Calculated properties

PET-OMat-S (machine-learned potential) gives V_{Si}⁰ (site 4 of 7) in ordered Ge₁.₅Si₃.₅C (space group Cm, monoclinic) (36-atom cell, from the pure elements) a formation energy E_f of 2.62 eV. r2SCAN-L predicts that Ag₂Cu₇ (space group R3̄, rhombohedral) (remark: doubtful: it includes the strain energy of another functional's geometry) has a formation energy per atom of 0.10 eV atom⁻¹. BLYP predicts that the (100) surface of CaZnAl (space group Imm2) (9.0 Å film) (remark: doubtful) has an electronic density of states near the Fermi level (within about 0.2 eV) of 0.657 states/eV per atom. HSE06 predicts that O substituting for P (site 2 of 2) in Ga4NP2As (space group Cm) (1 in 8) (remark: doubtful: it includes the strain energy of another functional's geometry) has a substitution energy E_sub of -0.78 eV. PBEsol gives Sc3CrS6 (space group R-3) a B0 of 69 GPa. r2SCAN gives theta-Al₂O₃ a V/N of 9.4 Å^3/atom. As measured, it has a volume of 9.37 Å³/atom (diffraction). PBEsol gives Sb_{Ni} in LiNbO3-type NiTiO₃ (1 in 8) (remark: not the ground state) a net spin magnetic moment per cell of 13 μ_B and a maximum atom-resolved spin moment of 1.463 μ_B. PBEsol predicts that a neutral Hf vacancy in Hf2ZrTiO8 (space group C2/m) (36-atom cell) has an average nearest-neighbor outward relaxation at the defect site of 0.185 angstrom and a largest atomic shift in the host crystal of 0.617 angstrom. WC predicts that A15 Nb₃Ga has a formation energy per atom of -0.21 eV atom⁻¹. N12-SX gives the (112̄0) surface plane of ordered In₀.₂₅Al₀.₇₅As₀.₇₅Sb₀.₂₅ (space group P3m1, trigonal) (6.2 Å film) an electron affinity of 4.11 eV. r2SCAN predicts that Ba₂Cu₃O₅ (space group Cmmm, orthorhombic) has an electronic density of states near the Fermi level (within about 0.4 eV) of 0.265 states/eV per atom. PET-MAD-S 1.6 (machine-learned potential) gives RuPdAs (space group F4̄3m, cubic) a vL (polycrystal) of 5.311 km/s, a polycrystalline shear wave velocity of 2.789 km/s and a Debye temperature from elastic wave velocities of 370.3 K. LDA gives the (010) surface of FeN2 (space group Pnnm) (11.4 Å film) (remark: doubtful: it includes the strain energy of another functional's geometry) a surface energy per unit area of 1.37 J/m². r2SCAN gives Ybᵢ⁰ in half-Heusler YbPdBi (24-atom cell) (remark: doubtful) an electronic density of states near the Fermi level (within about 0.4 eV) of 5.576 states/eV per atom. HSE06 predicts that the (1 1 0) surface plane of Ru₃Pt₅ (space group P4/mmm, tetragonal) (7.7 Å film) has a computed band gap of 0.00 eV. SevenNet-l3i5 (machine-learned potential) gives AgAuSn (space group F4̄3m, cubic) a polycrystalline shear modulus in the Voigt-Reuss-Hill approximation of 1.85 GPa, an isotropic Young's modulus in the Voigt–Reuss–Hill (VRH) scheme of 5.49 GPa, an elastic modulus C11 of 66.74 GPa, an elastic modulus C12 of 65.17 GPa, an elastic modulus C44 of 3.23 GPa and a VRH Poisson's ratio of 0.486. HSE06 gives RbSrCl₂Br (space group P4/mbm, tetragonal) a unit-cell parameter a of 7.727 angstrom, a c-axis lattice parameter of 6.039 angstrom, a density ρ of 2.983 g/cm3, an average distance from each atom to its closest neighbor of 3.033 angstrom and a closest atom–atom distance of 2.866 angstrom. PBEsol predicts that V_{La}⁰ in LaPtSb (space group P6₃mc, hexagonal) (24-atom cell, from the pure elements) has a formation energy E_f of 4.51 eV. HSE06 gives v_{F}⁰ in FeVP₂O₈F₂ (space group P1̄, triclinic) (28-atom cell) a computed highest occupied to lowest unoccupied eigenvalue gap of 2.207 eV, a net spin magnetic moment per cell of 11 μ_B and a maximum atom-resolved spin moment of 4.305 μ_B. r2SCAN+SOC gives Ti₅Sn₃ (space group P6₃/mcm, hexagonal) an electronic density of states near the Fermi level (within about 0.4 eV) of 0.832 states/eV per atom. r2SCAN+SOC predicts that the (1 0 0) surface plane of TaMo (space group P4/nmm, tetragonal) (4.8 Å film) (remark: doubtful) has an electronic density of states near the Fermi level (within about 0.2 eV) of 1.092 states/eV per atom. PBEsol gives the (010) surface of DyWB4 (space group Pbam) (11.6 Å film) a surface energy per unit area of 2.86 J/m². r2SCAN gives Sr15CaSb4As4 (space group Imm2) a unit-cell parameter a of 10.73 angstrom, a b of 10.74 angstrom and a c-axis lattice parameter of 15.27 angstrom. LDA predicts that Ti₂N (space group P3̄1m, trigonal) has an electronic density of states near the Fermi level (within about 0.2 eV) of 0.869 states/eV per atom.